Simulation summary

We ran GGA-PBEsol on ordered MgTe₀.₂₅S₀.₇₅ (Cm) and found that its mean atomic volume is 24.9 Å3/atom. We ran LDA on TiPtCuAl (F4̄3m) and found that its mean atomic volume is 13.7 Å3/atom. When Ca₃N₂ (P3̄m1) is calculated with r²SCAN, the mean atomic volume is 17.1 Å3/atom. When MgCdZn₂S₄ (Amm2) is calculated with GGA-PBEsol, the mean atomic volume is 22.4 Å3/atom. We ran BLYP on Pb₅SiC₂ (R3m) and found that its mean atomic volume is 30.8 Å3/atom. When HgZn₄Se₃Te₂ (R3m) is calculated with PET-MAD-S 1.6 (machine-learned potential), the mean atomic volume is 26.2 Å3/atom. We ran r²SCAN+D3(BJ)-ATM on Li2PtO3 (C2/m) and found that its mean atomic volume is 9.2 Å3/atom. We ran r²SCAN+SOC on Be4Zn4S7Se (P3m1) and found that its mean atomic volume is 17.3 Å3/atom. When Rb₂KAu₃Sb₂ (R3̄m) (at p = 2 GPa) is calculated with r²SCAN, the mean atomic volume is 30.4 Å3/atom. We ran MACE-MPA-0 (machine-learned potential) on Ca₂SbAu (I4/mmm) and found that its mean atomic volume is 26.8 Å3/atom. When SrAgSi3 (I4mm) (+1.2% biaxial strain in the (110) plane) is calculated with PBEsol+D3(BJ), the mean atomic volume is 18.7 Å3/atom. When Co₆In₂CN (Fm3̄m) is calculated with GGA-PBEsol, the mean atomic volume is 10.9 Å3/atom. We ran r²SCAN+rVV10 on Cd₂Be₂S₃Se (R3m) (-1.5% [11̄00] uniaxial strain) and found that its mean atomic volume is 20.0 Å3/atom. When Pt₂LiB (P3̄m1) is calculated with HSE06, the mean atomic volume is 13.5 Å3/atom. Experiment gives AlSb (F-43m) a volume of 28.86 Å³/atom (diffraction). We ran r²SCAN on AlSb (P42/mnm) and found that its mean atomic volume is 31.0 Å3/atom. We ran LDA on Zr₂InN (R3m) and found that its mean atomic volume is 16.7 Å3/atom. We ran GGA-PBEsol on CdHg₂Zn₂S₅ (Imm2) and found that its mean atomic volume is 22.6 Å3/atom. When ZrSn₂S₄Se₂ (P3m1) (-1.5% [112̄0] uniaxial strain) is calculated with HSE06+D3(BJ), the mean atomic volume is 22.3 Å3/atom. Experiment gives HfO2 (P21/c) a volume of 11.53 Å³/atom (diffraction). When tetragonal HfO₂ is calculated with GGA-PBEsol, the mean atomic volume is 10.9 Å3/atom. We ran PET-OMat-S (machine-learned potential) on Sc₄AsP₂Te (Cmmm) and found that its mean atomic volume is 20.9 Å3/atom. We ran SevenNet-0 (machine-learned potential) on TlNbO₃ (P4mm) and found that its mean atomic volume is 17.4 Å3/atom. We ran GGA-PBEsol on full-Heusler NbRu₂Ga and found that its mean atomic volume is 14.4 Å3/atom. When CdTe (F-43m) is measured, the volume is 34.01 Å³/atom (diffraction). We ran BLYP on cinnabar-type CdTe (P3121) and found that its mean atomic volume is 33.9 Å3/atom. When Ta₃WCo₂ (Fmm2) (+0.75% isotropic strain within the (001) plane) is calculated with r²SCAN, the mean atomic volume is 15.0 Å3/atom.